With PBE, we obtain for CuV₂O₆ (#12) a net moment of 0.11 μB/atom. Calculations on CsK₂MnF₇ (#127) with PBE+U yield a net moment of 0.27 μB/atom. Calculations on MnZnTi₂O₆ (#146) with PBEsol yield a net moment of 0.50 μB/atom. With r2SCAN, we obtain for YCu₂Er (#225) a net moment of 0.71 μB/atom. With PBE, we obtain for CoSn₃ (#136) a net moment of 0.19 μB/atom. Calculations on NaCrSe₂ (#166) with r2SCAN yield a net moment of 0.75 μB/atom. As measured, it has a saturation moment per atom of 0.75 μB (single crystal, in a saturating field, 2 K, SQUID magnetometry). With PBEsol, we obtain for GdLuO₃ (#156) a net moment of 1.40 μB/atom. Calculations on Li4Co3AlO8 (R-3m) with r2SCAN yield a net moment of 0.00 μB/atom. Calculations on SnReS4 (P3m1) with LDA yield a net moment of 0.13 μB/atom. With r2SCAN, we obtain for SrAgVF₆ (#163) a net moment of 0.22 μB/atom. Calculations on MnFePdNi₉ (#38) with WC yield a net moment of 0.98 μB/atom. With r2SCAN, we obtain for CsVMo2O8 (P-3m1) (at 8 GPa) a net moment of 0.17 μB/atom. Calculations on BiMnO₃ (#146) with PBEsol (remark: not the ground state; doubtful: the cells may differ in a second way, such as a distortion that only some of them made, so their differences needn't come from the stated change) yield a net moment of 0.20 μB/atom. In the lab, BiMnO3 (monoclinic distorted perovskite, C2/c) shows a saturation moment per atom of 0.784 μB (magnetization). With PBEsol, we obtain for CoAg (P-6m2) a net moment of 0.88 μB/atom. Calculations on Ba₃Sr₂Cr₅O₁₄ (#164) with PBE+U yield a net moment of 0.00 μB/atom. With PBEsol, we obtain for SrRuO3 (I4/mcm) (-2% biaxial strain in the (001) plane) a net moment of 0.31 μB/atom. Experimentally, unstrained SrRuO3 (orthorhombic distorted perovskite (GdFeO3 type), Pnma) has a saturation moment per atom of 0.28 μB (high-field magnetization). With BLYP, we obtain for CoFe (#123) a net moment of 1.97 μB/atom. Experimentally, CoFe (Pm-3m) has a saturation moment per atom of 2.5 μB (0 K). With PBEsol, we obtain for Sc7V (P-6m2) a net moment of 0.21 μB/atom. With PBEsol, we obtain for CoPdGe (#129) a net moment of 0.14 μB/atom. Calculations on CuRuRhNi (F-43m) (on the lattice of CuRuCoNi) with r2SCAN yield a net moment of 0.06 μB/atom. With PBEsol, we obtain for a 2D slab of AlVTe₄ (remark: not the ground state) a net moment of 0.16 μB/atom. With SCAN, we obtain for MnBiS₂Cl (#12) a net moment of 1.00 μB/atom. Calculations on Cd₂MnGeO₅ (#129) with PBE+U yield a net moment of 0.00 μB/atom. Calculations on Mn₂HgS₃ (#156) with PBEsol yield a net moment of 1.63 μB/atom.